In2Al3GaAs4P2 (Cm) (at 3 GPa) was studied in evGW@r²SCAN, where its computed min. direct gap equals 1.654 eV.
Within PBEsol, LiAgGa2S4 (No. 121) is found to have a mean electronic dielectric constant ε∞ of 6.092 and a static refractive index n(0) averaged over directions of 2.468.
RhPt2Sn (P4/mmm) (+2.4% uniaxial strain along [110], other dimensions held) was studied in WC, where its computed bandgap energy equals 0.0 eV.
Within r2SCAN, Ba4H4At3Cl (No. 107) is found to have a calculated density of 5.622 g/cc, an average nearest-neighbour interatomic distance of 2.958 angstrom, an a of 6.612 angstrom, a c-axis length of 16.46 angstrom, an average nearest-neighbor distance around At (CN = 14) of 3.918 angstrom and an average nearest-neighbor distance around Cl (CN = 14) of 3.776 angstrom.
Ta4Al3 (No. 191) was studied in LDA, where its density of electronic states g(E) within roughly 0.2 eV on either side of the Fermi level equals 0.821 states/eV per atom.
Within GFN1-xTB (tight binding), InAl3P2As2 (R3m) (at 4 GPa) is found to have a V/N of 21 Å³/atom.
Within PBEsol, L12 TiPd3 (No. 221) is found to have a V/N of 14 Å³/atom. In the lab, it shows a volume of 13.94 Å³/atom (diffraction).
Within PBEsol, MgHfZrPd (No. 99) is found to have a B0 of 94 GPa.
Mg3Cu4S5Se2 (No. 160) was studied in MACE-MPA-0 (machine-learned potential), where its B0 equals 56 GPa.
Ti3Co2Ag3 (No. 189) was studied in PBEsol, where its C33 equals 259.3 GPa, its C44 equals 46.69 GPa, its ν_VRH equals 0.320, its longitudinal wave velocity of the polycrystalline aggregate equals 5.386 km s⁻¹, its transverse sound velocity vt of the polycrystalline aggregate equals 2.774 km s⁻¹ and its Debye temperature ΘD from the average sound velocity equals 378.0 K.
Ba2Ni2Pt (No. 164) was studied in PBEsol, where its computed bandgap energy equals 0.0 eV.
BeCa3O4 (No. 121) was studied in PBEsol, where its lowest zone-center optical phonon frequency (negative if imaginary) equals 158.8 cm^-1, its mean electronic dielectric constant ε∞ equals 3.744, its static refractive index n(0) averaged over directions equals 1.935 and its Δn (ne − no) equals -0.028.
Within DD-RSH-CAM, Sr2SiO4 (I4/mmm) is found to have a computed min. direct gap of 7.962 eV.
Mo2Ru3Ni (P-6m2) was studied in PET-OMat-S (machine-learned potential), where its E_f equals 0.1 eV per atom.
Within PBEsol, In2GaAlSbP3 (No. 1) is found to have a V/N of 25 Å³/atom.
Sr2LuSbO6 (No. 12) was studied in r²SCAN0, where its computed bandgap energy equals 6.7 eV.
WCuAl (No. 151) was studied in HSE06, where its E_f equals 0.3 eV per atom.
Within PBEsol, LuSi2NbO8 (I-4m2) is found to have an E_f of -3.0 eV per atom.
Within HLE17, K2CdSiTe4 (No. 121) (remark: doubtful) is found to have a reciprocal of the direction-averaged inverse hole effective mass of 1.328 m0.
Sn2GeSi (No. 156) was studied in PET-OMat-S (machine-learned potential), where its E_f equals 0.1 eV per atom.
Within r2SCAN, SnSi3 (No. 115) (+3% uniaxial strain along [100]) is found to have a c-axis length of 5.685 angstrom, a calculated density of 3.543 g/cc, an average nearest-neighbour interatomic distance of 2.448 angstrom, a shortest bond length from Si to its first coordination sphere of 2.398 angstrom, a longest Si–X distance (X = first-shell neighbor) of 2.583 angstrom and an average strain perpendicular to the loading direction of -0.635 %.
LaPdGa (No. 12) was studied in SevenNet-l3i5 (machine-learned potential), where its lowest zone-center optical phonon frequency (negative if imaginary) equals 60.08 cm^-1.
Within SevenNet-l3i5 (machine-learned potential), PdNiCu4 (No. 123) is found to have a B0 of 159 GPa.
Within HSE06, MnAl (Pm-3m) (+2% biaxial strain in the (111) plane) is found to have a density of electronic states g(E) within roughly 0.2 eV on either side of the Fermi level of 0.317 states/eV per atom, a spin polarisation of the electronic states near the Fermi level of -57.78 %, a largest local magnetic moment (spin contribution) of 3.939 μB, an E_strained − E_unstrained of 9.984 meV/atom and a mean in-plane stress (negative in compression) of 5.149 GPa. Experimentally, unstrained MnAl (τ, P4/mmm) has an ordered moment of 1.94 μB (for Mn).